1. Ge1 Hf2 O8 Sn1 [#6], N dopant on an O site (site 5 of 8), on 1 of 16 sublattice sites: r2SCAN meta-GGA substitution energy 5.38 eV
2. L12 Mn3Ge: r2SCAN meta-GGA density of states within about 0.4 eV of the Fermi level 0.751 states/eV per atom, spin polarisation near the Fermi level -31.89 %, largest spin moment on one atom 3.225 μB; vs measured: ordered moment = 0.87 μB (powder, for Mn, saturation magnetisation per Mn)
3. CdHg2S2Se [Cmc21], As substituting for Se, 1 in 6: PBEsol+D3(BJ) (remark: doubtful: it includes the strain energy of another functional's geometry) substitution energy 1.82 eV
4. Ba5Pd2Sn [Fmmm]: DFT (PBEsol) lattice constant a 12.06 Å, lattice constant b 12.06 Å, lattice constant c 15.75 Å
5. Nb1 Pd1, (101) slab, ~9 Å thick ({111} of the parent cubic lattice), outermost Nb replaced by Mn: SCAN+rVV10 work function 4.26 eV
6. Ru1 Sn2 [#140], Os dopant on a Ru site, Os doping level: 12.5%: WC density of states within about 0.4 eV of the Fermi level 0.673 states/eV per atom
7. NaNpCO5 [Pmn21], (100) surface, 4.9 Å film: r2SCAN meta-GGA ionization energy 4.22 eV
8. Mg2 Ti1 Zr2(110) surface [#139], 8.5 Å thin film: r2SCAN meta-GGA density of states within about 0.2 eV of the Fermi level 1.109 states/eV per atom